DFT results

| Compound | Space group | System | Method | Remark | Volume per atom [Å3/atom] | measured |
|---|---|---|---|---|---|---|
| tin indium nitride Sn2InN | R-3m | - | PBEsol | - | 20.3 | - |
| LuFClI | R3m | - | r2SCAN+D3(BJ) | - | 23.7 | - |
| intermetallic FeCu3 | P4/mmm | - | LDA | - | 11.0 | - |
| LiOsCl6 | P-1 | - | PBEsol | - | 21.7 | - |
| Cd3Se2Te | P3m1 | (0001) in-plane biaxial strain of -1.5% | bond-order (force field) | - | 29.0 | - |
| anti-La2O3-type magnesium nitride | - | - | HSE06 | - | 11.4 | - |
| intermetallic NbRuIrCo | Pmmm | pressurized to 1.5 GPa | PBEsol | - | 13.5 | - |
| 1T-palladium diselenide | - | -1% [0001] uniaxial strain | OFR2 | - | 19.5 | unstrained PdSe2 (Pbca): volume 21.20 Å³/atom (diffraction) |
| CdZn7S8 | P3m1 | - | PET-MAD-S 1.6+D3(BJ) (machine-learned potential) | - | 19.9 | - |
| In4AsBi3 | P-43m | - | HISS | - | 34.9 | - |
| intermetallic HfFe2Sn | Fm-3m | - | r2SCAN | - | 14.6 | - |
| Rb2V2BrCl5 | Amm2 | - | HSE03 | not the ground state; doubtful: it relaxed to a cell whose proportions differ from the given one's by over 8% | 28.4 | - |
| YIrPO | P4/nmm | - | PBEsol | - | 15.2 | - |
| intermetallic YZr2Rh3 | P4/mmm | - | LDA | - | 17.6 | - |
| CsRb2TeF | P4/mmm | - | PBEsol+D3 | - | 34.1 | - |
| intermetallic W5Fe | P4/mmm | - | MACE-MPA-0 (machine-learned potential) | - | 15.2 | - |